Formula & Space group & expt. & Functional & Average volume per atom [Å³ per atom] \\
\hline
YBi2Cu2O4Se2 & I4/mmm & volume = 16.58 Å³/atom (diffraction) & r2SCAN+rVV10 & 16.6 \\
B1 ZnO & - & ZnO (P63mc): volume = 11.80 Å³/atom (diffraction) & r²SCAN & 9.7 \\
barium molybdenum fluoride (Ba2MoF8) & C2/m & - & r2SCAN+U & 18.3 \\
HfP2Se6 & R3 & - & r2SCAN+rVV10 & 26.8 \\
elpasolite Cs2NaYBr6 & Fm-3m & volume = 36.12 Å³/atom (diffraction) & r2SCAN+rVV10 & 35.2 \\
Ag2HgSiTe2Se2 & C2 & - & r2SCAN+rVV10 & 27.6 \\